Computed values

| formula | symmetry | system | theory | remark | result | experiment |
|---|---|---|---|---|---|---|
| CdTiO₃ | Pnma, orthorhombic | uniaxial strain ∥ [001]: -1.6% | M08-SO | - | theoretical Eg (direct) 7.091 eV; median optical transition energy 11.03 eV | unstrained CdTiO3 (Pnma): band gap 2.8 eV (powder, diffuse reflectance) |
| Li2HgSiSTe3 | Cm | - | hybrid DFT (HSE06) | - | theoretical Eg (direct) 1.589 eV; mh* (harmonic average over directions) 0.701 mₑ | - |
| C16H6S6 | C2/c | at 0.5 GPa | r2SCAN+D3(BJ) | - | theoretical Eg (direct) 1.800 eV | - |
| Al₄Te₂SeS | R3m, rhombohedral | - | rVV10 | - | theoretical Eg (direct) 1.080 eV | - |
| Li₂V₂SeTe₃ | P3m1, trigonal | external pressure of 4 GPa | hybrid DFT (HSE06) | - | theoretical Eg (direct) 0.398 eV | - |
| In₆TeSe₂S₃ | P3m1, trigonal | -3% [11-20] uniaxial strain, lateral dimensions fixed | revPBE0 | doubtful | theoretical Eg (direct) 1.223 eV | - |
| BaTiAs₂O₈ | P-3, trigonal | - | hybrid DFT (HSE06) | - | theoretical Eg (direct) 4.853 eV | - |
| tetragonal TlInSe2 | I4/mcm | - | GW (G₀W₀@PBE) | - | theoretical Eg (direct) 1.354 eV | smallest direct gap 1.36 eV (TlSe type, single crystal, forbidden direct transition fit, optical absorption) |